Simulation summary

Cu$_{9}$Li$_{5}$S$_{9}$ in R3m, rhombohedral, NSP calculation / r2SCAN meta-GGA / volume 15.2 Å³/atom
GdLaC$_{4}$ in Cmmm, orthorhombic / r2SCAN meta-GGA / volume 15.9 Å³/atom
G-phase Co$_{16}$Ti$_{6}$Si$_{7}$ / r2SCAN meta-GGA / volume 11.7 Å³/atom
cryolite-type FeNa$_{3}$F$_{6}$ / DFT (PBE) / volume 13.2 Å³/atom; vs observed: FeNa3F6 (P21): volume 12.60 Å³/atom (diffraction)
In$_{2}$PdBa in Cmcm, orthorhombic / r2SCAN meta-GGA / volume 27.3 Å³/atom
KBCl4 in Cc / DFT (PBE) / volume 29.5 Å³/atom
SrMgAu in Pnma / DFT (PBE) / volume 26.8 Å³/atom
In$_{2}$HgSiTe$_{4}$ in I-42m, tetragonal / HSE06 hybrid DFT / volume 31.6 Å³/atom
Mn$_{2}$AgSe$_{3}$ in Cc, monoclinic / r²SCAN+rVV10 / volume 24.8 Å³/atom
Z phase (TaCrN) / r2SCAN meta-GGA / volume 11.1 Å³/atom
WCa$_{3}$O$_{6}$ in R-3, rhombohedral / r2SCAN meta-GGA / volume 13.9 Å³/atom; vs observed: WCa3O6 (P21/c): volume 12.91 Å³/atom (diffraction)
PbTiGeO5 in Aem2 / r2SCAN meta-GGA / volume 15.9 Å³/atom
VMn$_{2}$F$_{6}$ in P-31m, trigonal / r²SCAN+U / volume 12.6 Å³/atom
VFeMgO$_{5}$ in C2/c, monoclinic / r2SCAN meta-GGA / volume 12.1 Å³/atom
Pb2TiSnO6 in R3m / HSE06 hybrid DFT / volume 13.0 Å³/atom
PaSi$_{2}$ in I4$_{1}$/amd, tetragonal, NSP calculation / r2SCAN meta-GGA / volume 18.5 Å³/atom